Simulation summary

crystal & symmetry & case & measured & functional & calculated band gap [eV] \\
\hline
Mg6Ir2Ag & P-3m1, no. 164 & (11-20) facet, 6.8 Å film & - & HSE & 0.00 \\
ZnCdSe2 & Pmn21, no. 31 & - & ZnCdSe2 (alloy, F-43m): band gap 2.1 eV (experimental value quoted from Adachi's 2009 compilation) & HSE & 1.94 \\
Ca4PbTe5 & I4/mmm, no. 139 & (100) facet, 9.0 Å film & - & LDA & 1.15 \\
Rb4KF5 & I4/mmm, no. 139 & (100) facet, 3.9 Å film & - & HISS+SOC & 7.19 \\